Crystal, Space group, System, Method, Remark, Result, experiment
yttrium lutetium chromium oxide (YLuCr2O8), I-4m2, ferromagnetically ordered, SCAN, -, density of states within about 0.4 eV of the Fermi level 0.342 states/eV per atom; spin polarisation near the Fermi level 99.97 %; largest spin moment on one atom 1.028 μB, -
MoZn7 intermetallic, Fm-3m, -, PBEsol+DMFT, -, calculated band gap 0.00 eV, -
Ge2BiNbO6, R3, -, hybrid DFT (HSE06), doubtful: it includes the strain energy of another functional's geometry, formation energy -1.59 eV/atom, -
indium antimonide (InSb), -, -, DFT (r2SCAN), -, bulk modulus 43 GPa, "bulk modulus 46.7 GPa (298 K, from single-crystal elastic constants)"
Cr3Si-type V3Pt, -, "-3% uniaxial deformation along [111], cell otherwise fixed", DFT (r2SCAN), doubtful, energy relative to the unstrained cell 14.41 meV/atom, -
Sr2RuPd3Ga4 intermetallic, P-4m2, -, PET-OMat-S (machine-learned potential), -, bulk modulus 79 GPa, -
SnHg3STe3, P3m1, -, SevenNet-l3i5 (machine-learned potential), -, volume 36.0 Å³/atom, -
ordered Ba0.5Ca0.5Pb2, Pnma, (010)-plane biaxial strain: +1.5%, DFT (PBEsol), -, volume 33.0 Å³/atom, -
MoWSi2C4, P3m1, -, r2SCAN-L, -, density of states within about 0.2 eV of the Fermi level 0.452 states/eV per atom, -
Mg2ZnSe2Te, I-4m2, +2.25% shear strain between [100] and [001], hybrid DFT (HSE06), -, calculated band gap 2.49 eV, -
Pb2ZnGe2O7, P-421m, -, DFT (r2SCAN), -, volume 15.3 Å³/atom, -
AsOF, P21, (010)-plane biaxial strain: +1%, rev-vdW-DF2, -, volume 16.7 Å³/atom, -
C4H6O2, P21/c, at a pressure of 1.5 GPa, HSE06+D3, -, calculated smallest direct gap 6.817 eV; hole mass (harmonic mean over directions) 3.731 m_e, -
USi3, Pm-3m, +0.5% biaxial strain in the (001) plane, r2SCAN+rVV10, -, calculated band gap 0.00 eV, "unstrained USi3 (Pm-3m): band gap 0 eV (a metal, no gap)"
rubidium magnesium chromium chloride (RbMgCrCl6), P312, "AFM, alternating (10-10) planes", B3LYP, -, magnetic moment 0.00 μB/atom, -
Na4K2I5Cl, C2/m, +3.6% shear deformation between [010] and [001], DFT (r2SCAN), doubtful: the cell may not be fully relaxed, energy relative to the unstrained cell 1.147 meV/atom, -
Ni2CuAl intermetallic, P4/mmm, -, mBEEF, -, volume 11.1 Å³/atom, -
Ba4Al6O12Te, I-43m, -, rMS-RPBEl, -, electron effective mass 0.39 m_e, -
Co2ZnGa intermetallic, I4/mmm, -, HISS, -, magnetic moment 0.00 μB/atom, -
Ga4Al3N3As4, Imm2, (010)-plane biaxial strain: +3%, PET-OMat-S (machine-learned potential), -, "energy relative to the unstrained cell 16.71 meV/atom; mean in-plane stress, positive in tension 4.957 GPa", -
BaZnGe2O6, R-3, on the lattice of SrZnGe2O6, DSH, -, calculated smallest direct gap 7.266 eV, -
sodium selenate (Na2SeO4), Cmcm, -0.75% uniaxial deformation along [010], DFT-LDA, -, electron effective mass 0.52 m_e, -
PdNi4In intermetallic, P-6m2, -, SevenNet-l3i5 (machine-learned potential), -, lowest optical phonon at the zone centre (negative if imaginary) -93.63 cm⁻¹, -
RbNaRuF6, P312, -, DFT-LDA, -, formation energy -2.51 eV/atom, -